With r²SCAN, we obtain for CdSnSeTe (space group P3m1) a mean density of states in a window of roughly ±0.2 eV centred on E_F of 0.041 states/eV per atom.

With GGA-PBEsol, we obtain for ZrTiSi4 (space group C2/m) (biaxial ε_∥ = -1.6%, (100) plane) a mean density of states in a window of roughly ±0.4 eV centred on E_F of 0.259 states/eV per atom, a ΔE vs. the undeformed cell of 8.222 meV atom⁻¹ and a direction-averaged in-plane stress σ_ip (positive for tension) of -5.491 GPa.

With r²SCAN, we obtain for C40 WSi2 (biaxially strained by +2% in the (11-20) plane, cell otherwise fixed) (remark: without LO-TO splitting) a highest-frequency Γ mode without LO–TO splitting of 397 1/cm. Measurements on WSi2 (I4/mmm) find a highest zone-centre phonon of 450 cm⁻¹ (film, Raman scattering).

Calculations on TiSnS3Se (space group P3m1) (biaxially strained by +2.4% in the (0001) plane, cell otherwise fixed) with rev-vdW-DF2 (remark: doubtful: the gap is so narrow that the bands may be crossed or inverted) yield a computed electronic band gap of 0.13 eV.

With GGA-PBEsol, we obtain for AuCuSnBi (space group P3m1) a mean density of states in a window of roughly ±0.2 eV centred on E_F of 0.438 states/eV per atom.

Calculations on PdHg (space group P4/mmm) (on the lattice of PdZn) with revPBE yield a computed electronic band gap of 0.00 eV.

With rigid-ion Morse (force field), we obtain for Ba2ZrTiO6 (space group Amm2) (+1% axial strain along [100] at fixed cross-section) (remark: doubtful) a ΔE vs. the undeformed cell of 1.275 meV atom⁻¹ and a stress along the uniaxial loading direction (positive for tension) of 2.890 GPa.

With RPBE, we obtain for AuAg2Bi2 (space group Cmce) (biaxial ε_∥ = +1.2%, (100) plane) a computed electronic band gap of 0.00 eV.